Calculated properties

[r2SCAN] trigonal CsKRhF6 (space group P3m1, trigonal): net magnetic moment μ = 0.11 μB per atom
[HSE06] CrP2 (space group P63/mmc): volume per atom = 13.9 A^3/atom
[HSE06] triclinic NaZnCdInS4 (space group P1, triclinic): theoretical bandgap energy = 2.37 eV
[r2SCAN+D3(BJ)] rhombohedral Pt3PdSe8 (space group R-3m, rhombohedral), shear strain of +3.6% between the [11-20] and [0001] directions: density of states within about 0.4 eV of the Fermi energy = 0.133 states/eV per atom, E_strain = 0.710 meV per atom, shearing stress (τ) = 0.268 GPa
[LDA] orthorhombic Sc2PbSb (space group Cmcm, orthorhombic): volume per atom = 23.5 A^3/atom
[BLYP] rhombohedral Sc4AgNi2Li (space group R-3m, rhombohedral): theoretical bandgap energy = 0.00 eV
[CHGNet 0.3.0 (machine-learned potential)] monoclinic Ga2AlP3 (space group Cm, monoclinic): volume per atom = 20.8 A^3/atom
[SevenNet-0 (machine-learned potential)] CaSbAsO6 (space group P312): E_f = -1.85 eV per atom
[LDA] rutile hafnium oxide: mean electronic dielectric constant ε∞ = 4.646, isotropically averaged refractive index n(λ → ∞) = 2.155, birefringence (ne − no) = 0.130 [measured: HfO2 (phase not stated): electronic permittivity = 4 (from refractive index squared), refractive index = 1.95 (infrared)]
[PBEsol] trigonal Hg5ZnS4Te2 (space group P3m1, trigonal), at the lattice parameters of Cd5ZnS4Te2: average nearest-neighbour interatomic distance = 2.540 Å, average Hg-site bond length (4 nearest neighbors) = 2.630 Å
[PBEsol] cubic NbFe2 (space group Fd-3m, cubic), ↑↓↑↓ spin stacking of (001) planes: volume per atom = 12.3 A^3/atom
[HSE06] chalcopyrite CdSnAs2 (space group I-42d), -1.5% biaxial strain in the (110) plane: theoretical bandgap energy = 0.35 eV [measured: unstrained CdSnAs2 (I-42d): band gap = 0.26 eV]
[DD-PBE0] hexagonal strontium hafnate (space group P63/mmc, hexagonal): theoretical bandgap energy = 5.88 eV [measured: SrHfO3 (cubic perovskite, Pm-3m): band gap = 6.1 eV]
[HSE06] InAlSb2 (space group R3m), +2% biaxial strain in the (0001) plane, other dimensions held: theoretical min. direct gap = 0.737 eV
[rev-vdW-DF2] Pt3SSe5 (space group P31m), +1.5% uniaxial strain along [11-20]: E_strain = 1.612 meV per atom, σ (uniaxial, tension positive) = 1.667 GPa
[r2SCAN+D3(BJ)-ATM] LiLa2TaO6 (space group P21/c): lowest zone-center optical phonon frequency (negative if imaginary) = 66.46 cm-1, mean electronic dielectric constant ε∞ = 4.438, isotropically averaged refractive index n(λ → ∞) = 2.107